Calculated properties

r2SCAN+rVV10 run on Br1 P1 Zn2 in R3m, No. 160, (0001) in-plane biaxial strain of +2% finished: calculated energy gap = 0.28 eV
PET-MAD-S 1.6 (machine-learned potential) run on CuGe3Te4 in Cmmm, at 4 GPa finished: V/N = 23.3 Å³ per atom
LDA run on dhcp lanthanum metal in P6₃/mmc, No. 194, starting from the P63/mmc structure finished: V/N = 35.2 Å³ per atom [measured: volume = 37.42 Å³/atom (diffraction)]
r2SCAN run on disodium disilicate in P4/mmm, No. 123 finished: CBM effective mass = 0.42 m₀
MACE-MPA-0 (machine-learned potential) run on Ba2 Bi1 O6 Sc1 in P4/mmm, No. 123 finished: ΔHf = -2.51 eV/atom
PBE0 run on elemental silicon in C2/m, No. 12 finished: calculated direct band gap = 1.834 eV [measured: Si (diamond, Fd-3m): smallest direct gap = 3.35 eV (0 K, at zone centre)]
r2SCAN+D3(BJ) run on Hf3 Se8 Zr1 in C2/m, No. 12, (100) in-plane biaxial strain of -1% finished: calculated energy gap = 0.60 eV
RPBE run on C2 Si1 Zr1 in P3m1, No. 156, cell parameters taken from TiSiC₂ finished: calculated energy gap = 0.48 eV
PBE run on Hf1 N8 Zr7 in I4/mmm, No. 139, +2% [100] uniaxial strain, lateral dimensions fixed finished: average DOS within approximately ±0.4 eV of the Fermi level = 0.335 states/eV per atom, strain energy = 7.711 meV/atom, uniaxial stress (tension positive) = 9.890 GPa
GLLB-SC run on Hf3 N8 Si3 in Pm, No. 6, cell parameters taken from Ge₃Si₃N₈ (remark: doubtful: a control may not isolate what it is meant to, or may not be quite as described) finished: calculated energy gap = 2.79 eV
SevenNet-0+D3(BJ) (machine-learned potential) run on Ag1 Au2 Cl8 Li1 in P1̄, No. 2 (remark: without LO-TO splitting) finished: highest-frequency Γ mode without LO–TO splitting = 321 cm⁻¹
GFN1-xTB (tight binding) run on Al1 As1 Ga1 P1 in Pm, No. 6, -4.5% [010] uniaxial strain, lateral dimensions fixed finished: strain energy = 18.50 meV/atom, uniaxial stress (tension positive) = -6.254 GPa
PBE+U run on Fe1 Li1 O4 Si1 in Pnma, No. 62 finished: V/N = 10.2 Å³ per atom
optB86b-vdW run on isoferroplatinum (Pt₃Fe) (remark: not the ground state) finished: net magnetic moment μ = 1.07 μB per atom [measured: Pt3Fe (disordered fcc, Fm-3m): saturation moment per atom = 1 μB (disordered by cold working, low temperature)]
PBEsol run on InGaS3 in C2/m finished: ΘD (elastic) = 258.1 K
LDA run on Co3 Fe1 in P3̄m1, No. 164, P3̄m1 ordered phase, 25% dissimilar pairs finished: net magnetic moment μ = 1.85 μB per atom
revTPSS run on S2 Se1 Sn4 Te1 in Pm, No. 6, cell parameters taken from Ge₄S₂SeTe finished: average DOS within approximately ±0.2 eV of the Fermi level = 0.090 states/eV per atom
LDA run on In1 Pt3 in Pm3̄m, No. 221, cell parameters taken from Pt₃Ag finished: avg. NN distance rNN = 2.771 angstrom, mean bond length between the In site and its 12 nearest neighbours = 2.771 angstrom
PBE run on Ag3 K2 Na3 Se4 in Cm, No. 8, (001) in-plane biaxial strain of -2% finished: maximum distance from Se to its first-shell neighbors = 2.864 angstrom, lattice strain perpendicular to the (001) planes = 1.496 %
PBE run on cadmium metastannate in C2/m, No. 12, uniaxial strain ε = -1.2% along [010] finished: V/N = 14.4 Å³ per atom
PBEsol run on Li1 Sc1 Te4 in P2₁/c, No. 14, shear strain of +0.75% between the [010] and [001] directions finished: strain energy = 0.051 meV/atom, shear stress component = 0.090 GPa
LAK run on ε-Fe2N-type tungsten semicarbide, (101̄0) in-plane biaxial strain of +2.4% finished: V/N = 13.0 Å³ per atom
rev-vdW-DF2 run on BiFeO3 in P4mm, -0.8% biaxial strain in the (001) plane finished: V/N = 13.0 Å³ per atom [measured: unstrained BiFeO3 (R3c): volume = 12.48 Å³/atom (diffraction)]
PBE run on Fe8 Ta1 Zr3 in R3m, No. 160 finished: ΔHf = -0.26 eV/atom
MACE-MPA-0 (machine-learned potential) run on Al2 S1 Se1 in Pmn2₁, No. 31 (remark: doubtful: it relaxed to a cell whose proportions differ from the given one's by over 8%; without LO-TO splitting) finished: highest-frequency Γ mode without LO–TO splitting = 386 cm⁻¹
PBE run on Hf2 S8 Sn1 Zr1 in R3m, No. 160 finished: ΔHf = -0.97 eV/atom
r2SCAN+D3(BJ) run on S3 Se4 Sn4 Te1 in P3m1, No. 156, cell parameters taken from W₄S₃Se₄Te finished: average DOS within approximately ±0.4 eV of the Fermi level = 0.427 states/eV per atom
PET-OMat-S (machine-learned potential) run on Ge1 Si3 Ti2 W2 in Pmm2, No. 25 finished: V/N = 15.0 Å³ per atom
revPBE run on Ni1 S4 Ta2, atomically thin sheet, cell parameters taken from LiTa₂S₄ finished: average DOS within approximately ±0.2 eV of the Fermi level = 0.529 states/eV per atom
LDA (VWN) run on Co1 Cu3 in P4/mmm, No. 123 finished: average DOS within approximately ±0.2 eV of the Fermi level = 0.893 states/eV per atom, mean magnitude of the group velocity on the Fermi surface = 2.988 10⁵ m/s, spin polarization near the Fermi level = -61.99 %, largest on-site spin moment = 1.406 μ_B
AM05 run on 3C-gallium(III) phosphide finished: V/N = 20.5 Å³ per atom [measured: volume = 20.24 Å³/atom (diffraction)]
PBE run on Hf1 Si2 Ti1 in Pmc2₁, No. 26, +1.5% equibiaxial strain in (001), other strain components zero finished: avg. NN distance rNN = 2.568 angstrom, shortest bond length from Ti to its first coordination sphere = 2.673 angstrom, maximum distance from Ti to its first-shell neighbors = 2.829 angstrom